r2SCAN+SOC predicts that La₂Si in Cmcm, no. 63 has an E_f of -0.56 eV per atom.
DFT-PBEsol gives Zn3GaAlO6 in R3m an E_f of -1.87 eV per atom.
DFT-PBEsol predicts that Nb₃V₃Al₂ in I4mm, no. 107 has an average volume per atom of 15.4 Å^3/atom.
r2SCAN+D3(BJ) gives AgAsSe in P-3m1 a density of states within about 0.2 eV of the Fermi energy of 0.377 states/eV per atom.
RPA@r2SCAN gives Hf₃InN₄ in Pm-3m, no. 221 an E_mix (ref. HfN and InN, both Fm-3m) of 137.1 meV atom⁻¹.
PET-OMat-S (machine-learned potential) predicts that Ba₃PtAu₂P₃ in R32, no. 155 has a c44 of 25.85 GPa, a Hill-averaged Poisson ratio of 0.305, an aggregate compressional wave velocity VP of 3.612 km s⁻¹, a polycrystalline shear wave velocity of 1.914 km s⁻¹ and a Debye temperature from elastic constants of 215.4 K.
DFT-r2SCAN predicts that Ga₂AlBN₄ in R3m, no. 160 has a lowest zone-center optical phonon frequency (negative if imaginary) of 105.1 cm^-1.
DFT-PBEsol predicts that LaAgZn2 in R-3m has an average volume per atom of 21.0 Å^3/atom.
DFT (LDA) predicts that ordered Sr₂Sb₀.₅As₀.₅ in P4/mmm, no. 123 has an average volume per atom of 34.6 Å^3/atom.
PET-OMAD-S (machine-learned potential) predicts that Ca₄PbTe₅ in I4/mmm, no. 139 (shear strain of +3.6% between the [100] and [001] directions) (remark: without LO-TO splitting) has a highest Γ-point phonon frequency of 186 cm^-1.
GFN1-xTB (tight binding) predicts that InGaAlP3 in Imm2 has a Debye temperature from elastic constants of 353.3 K.
DFT-r2SCAN gives ordered CdS₀.₅Te₀.₅ in P3m1, no. 156 a lattice parameter a of 4.393 Å, a c lattice constant of 7.204 Å, a calculated density of 5.303 g/cm3 and an avg. NN distance rNN of 2.622 Å.
DFT-PBEsol predicts that Mn₃Co in Pm-3m, no. 221 (remark: doubtful) has a bulk modulus K of 311 GPa.
MS-PBEl gives Mo2TiSi3 in Amm2 a density of states within about 0.2 eV of the Fermi energy of 0.144 states/eV per atom.
PET-OMat-S (machine-learned potential) predicts that LaTi₂Ge₄ in I4/mmm, no. 139 has an average volume per atom of 18.8 Å^3/atom.
DFT-PBEsol predicts that SrCaPI in R3m, no. 160 (in the unit cell of SrCaAsI) has a computed lowest direct bandgap of 1.769 eV.
PBEsol+SOC gives CrCdInF6 in P312 a total magnetic moment per atom of 0.33 μ_B/atom.
DFT-PBEsol predicts that Ta₆AlSi in Pm-3, no. 200 has a lowest zone-center optical phonon frequency (negative if imaginary) of -48.86 cm^-1.
DFT (LDA) gives LiLuC₂O₆ in R-3, no. 148 an average volume per atom of 9.9 Å^3/atom.
HSE12 predicts that CuInSn in R-3m, no. 166 (remark: doubtful: it includes the strain energy of another functional's geometry) has an energy relative to the F-43m phase of 7.07 meV atom⁻¹.
PET-OMat-S (machine-learned potential) predicts that BaNiO₃ in P6₃mc, no. 186 (+3% uniaxial strain parallel to [11-20]) has an average volume per atom of 13.9 Å^3/atom. Measurements on unstrained BaNiO3 (P63mc) find a volume of 13.20 Å³/atom (diffraction).
DFT-r2SCAN predicts that W₇Ir in C2/m, no. 12 has a computed band gap of 0.00 eV.
DFT (LDA) predicts that VP₂ in C2/m, no. 12 (remark: doubtful: it includes the strain energy of another functional's geometry) has an E_f of -0.74 eV per atom.
DFT-r2SCAN predicts that ordered Sc₀.₅Al₀.₅N in Pmm2, no. 25 has a computed band gap of 1.23 eV.
PET-OMAD-S (machine-learned potential) predicts that Sc₃InAlN₅ in R3m, no. 160 has a c44 of 101.9 GPa, a Hill-averaged Poisson ratio of 0.248, an aggregate compressional wave velocity VP of 8.260 km s⁻¹, a polycrystalline shear wave velocity of 4.781 km s⁻¹ and a Debye temperature from elastic constants of 713.4 K.
r2SCAN+D3(BJ) gives HfSi4C5 in P3m1 an εs of 12.8.
DFT-HSE06 gives β-Sn in I41/amd (+2.4% biaxial strain in the (100) plane, other dimensions held) a computed band gap of 0.00 eV. Experimentally, unstrained Sn (I41/amd) has a band gap of 0 eV (a metal, no gap).
DFT-r2SCAN gives Mg₂HfO₄ in Fd-3m, no. 227 (at p = 12 GPa) a computed lowest direct bandgap of 5.827 eV.
r2SCAN+D3(BJ)-ATM gives ZrAuGa in C2/m an average volume per atom of 18.1 Å^3/atom.
DFT (LDA) predicts that half-Heusler YNiBi in F-43m (at 2 GPa) (remark: doubtful: the gap is so narrow that the bands may be inverted) has a hole effective mass (harmonic mean over directions) of 0.214 m0. In experiments on YNiBi (F-43m) at ambient pressure, the hole mass is 0.4 m_e (powder, 300 K, density-of-states mass from Seebeck and Hall data).
SG4 predicts that In2BSb3 in P3m1 has a computed band gap of 0.00 eV.
HSEsol+SOC predicts that In4Al3P4As3 in R3m has a computed lowest direct bandgap of 1.344 eV.